Q: What does LDA give for ordered AlSe0.5S0.5 in R3m, rhombohedral?
A: The orientationally averaged effective hole mass (harmonic average) is 0.463 m0.

Q: What does PBE give for Ni4ZnO5 in Immm, orthorhombic?
A: The a-axis length is 3.009 Å, the unit-cell parameter b is 4.239 Å, the unit-cell parameter c is 15.02 Å, the D_calc is 6.592 g/cc, the mean distance to the closest neighbouring atom is 2.098 Å and the shortest center-to-vertex distance in the Ni coordination polyhedron is 2.091 Å.

Task: estimate the GFN1-xTB (tight binding) result for ordered NbW0.5Mo0.5S4 in Pmm2, orthorhombic ((010)-plane biaxial strain: +1%) (remark: doubtful: it relaxed to a cell whose proportions differ from the given one's by over 8%).
Answer: cell volume per atom 16.7 Å^3/atom

Task: estimate the PBE result for TaZr2GeO8 in P-4m2, tetragonal (remark: doubtful: it includes the strain energy of another functional's geometry).
Answer: formation energy per atom -2.62 eV/atom

Q: What does SevenNet-0+D3(BJ) (machine-learned potential) give for Cs2CdTe2O6 in R-3m, rhombohedral?
A: The Hill-averaged shear modulus G_H is 16.31 GPa, the VRH Young's modulus is 43.34 GPa, the single-crystal elastic constant C11 is 75.43 GPa, the single-crystal elastic constant C12 is 34.05 GPa, the single-crystal elastic constant C13 is 24.46 GPa and the single-crystal elastic constant C33 is 65.29 GPa.

Q: What does PBEsol give for Mg2Zn2S3Se in Amm2 (+2% biaxial strain in the (100) plane)?
A: The theoretical electronic band gap is 1.72 eV.

Q: What does PW91 give for ZrMoTi2O8 in C222, orthorhombic?
A: The DOS near E_F (about ±0.4 eV) is 0.358 states/eV per atom, the electron spin polarization in an energy window around E_F is 76.11 % and the highest spin magnetic moment among all atomic sites is 1.066 μ_B.

Q: What does LDA give for NiSi in Pmmn, orthorhombic (+2.4% strain applied along the [010] axis)?
A: The cell volume per atom is 11.0 Å^3/atom.
In the lab, unstrained NiSi (Pnma) shows a volume of 12.15 Å³/atom (diffraction).

Q: What does PBE give for Ba4PbTi5O15 in P4/mmm, tetragonal (+2.25% biaxial strain parallel to (001), zero out-of-plane strain)?
A: The strain energy per atom is 14.22 meV atom⁻¹ and the mean in-plane stress (negative in compression) is 7.624 GPa.

Q: What does LDA give for CoNbSe4 in P-6m2, hexagonal?
A: The DOS near E_F (about ±0.2 eV) is 0.772 states/eV per atom.

Q: What does PBEsol give for HfSiSe in P4/nmm (+1% biaxial strain in the (001) plane)?
A: The wavenumber of the lowest-lying optical phonon at the Brillouin zone centre (negative if imaginary) is 92.39 cm^-1.

Task: estimate the LDA result for ordered Al0.75Ga0.25Sb0.5As0.5 in Cmm2, orthorhombic (+3.6% biaxial strain parallel to (001), zero out-of-plane strain) (remark: doubtful: the gap is so narrow that the bands may be inverted).
Answer: orientationally averaged effective hole mass (harmonic average) 0.091 m0

Q: What does PBE give for ordered Rb0.5Li0.5TaO3 in R3m, rhombohedral?
A: The effective mass of electrons is 0.70 m0.

Task: estimate the PBE result for K2MnPI in Ima2, orthorhombic (remark: not the ground state).
Answer: effective mass of electrons 1.18 m0

Task: estimate the PBE result for RuCoNi3Al5 in Amm2, orthorhombic.
Answer: magnetization M 0.09 μB/atom

Task: estimate the PBE result for a sheet of Ga3As2N (on the lattice of Ga3P2N).
Answer: electron affinity 4.17 eV

Task: estimate the revPBE+D3(BJ) result for zinc-blende CdS in F-43m, cubic.
Answer: cell volume per atom 25.0 Å^3/atom
In experiments on CdS (F-43m), the volume is 24.81 Å³/atom (diffraction).

Q: What does PBEsol give for Ag5NiSn2 in Pm (-0.5% biaxial strain in the (100) plane)?
A: The a-axis length is 5.021 Å, the unit-cell parameter b is 4.623 Å, the unit-cell parameter c is 5.891 Å, the D_calc is 10.15 g/cc, the mean distance to the closest neighbouring atom is 2.800 Å and the shortest center-to-vertex distance in the Sn coordination polyhedron is 2.761 Å.

Task: estimate the RPBE result for ordered Hf0.5Ti0.5CuGe in I4mm, tetragonal ((110)-plane biaxial strain: +3.6%).
Answer: DOS near E_F (about ±0.2 eV) 0.338 states/eV per atom

Task: estimate the PBE+D3(BJ) result for Au2AgIn2 in P3m1, trigonal ((0001)-plane biaxial strain: +3%).
Answer: ε_zz (z normal to the (0001) plane) -4.114 %

Q: What does r2SCAN give for ordered Ge0.5Si2Sn0.5C2 in P3m1, trigonal ((10-10)-plane biaxial strain: -2%)?
A: The theoretical electronic band gap is 0.00 eV.

Q: What does PBE give for Li2CeAs2 in P-3m1, trigonal?
A: The a-axis length is 4.276 Å, the unit-cell parameter c is 6.844 Å, the D_calc is 4.656 g/cc and the mean distance to the closest neighbouring atom is 2.713 Å.

Task: estimate the PET-MAD-S 1.6 (machine-learned potential) result for δ-HfH2 (remark: doubtful: the cell is unstable against strain in DFT).
Answer: single-crystal elastic constant C11 111.3 GPa, single-crystal elastic constant C12 122.5 GPa and single-crystal elastic constant C44 48.35 GPa

Task: estimate the r2SCAN result for AsTe in P63/mmc, hexagonal (initial structure: NiAs type).
Answer: formation energy per atom 0.26 eV/atom

Q: What does PBE give for GeSi2O6 in C2, monoclinic (uniaxially strained by +2.4% along [100], zero transverse strain)?
A: The strain energy per atom is 1.461 meV atom⁻¹ and the uniaxial stress (+ tensile, − compressive) is 1.742 GPa.

Q: What does PBE give for a free-standing 2D crystal of ZrMo2O8 (in-plane ε_xx = ε_yy = +0.5%)?
A: The strain energy per atom is 0.174 meV atom⁻¹ and the mean normal membrane stress (tension positive) is 0.407 N/m.

Task: estimate the WC result for spinel CdIn2O4 in Fd-3m, cubic (+0.5% strain applied along the [110] axis).
Answer: theoretical minimum direct energy gap 0.935 eV

Q: What does r2SCAN give for Ge2SSe in R-3m (remark: doubtful: so small a gap may close between the k-points)?
A: The theoretical electronic band gap is 0.04 eV.
As measured, Ge2SSe (alloy, Pnma) has a band gap of 1.38 eV (polarised absorption and photoreflectance).

Task: estimate the PBEsol result for TaV3O8 in Cmmm, orthorhombic.
Answer: DOS near E_F (about ±0.4 eV) 0.427 states/eV per atom, electron spin polarization in an energy window around E_F 88.82 % and highest spin magnetic moment among all atomic sites 1.066 μ_B

Q: What does rigid-ion Morse (force field) give for ZnSnO3 in C2/m, monoclinic?
A: The bulk modulus B is 143 GPa.

Q: What does PBE give for orthorhombic perovskite BaTiO3 (at 4 gigapascals)?
A: The D_calc is 5.942 g/cc, the mean distance to the closest neighbouring atom is 2.075 Å and the minimum distance from Ti to any other atom is 1.868 Å.
Experiment gives BaTiO3 (phase II) at ambient pressure a density of 6.02 g/cm³ (calculated density, as from X-ray cell).

Q: What does PBEsol give for ordered Mg1.5Zn0.5SnO4 in R-3m, rhombohedral (+1.6% strain applied along the [0001] axis)?
A: The cell volume per atom is 11.4 Å^3/atom.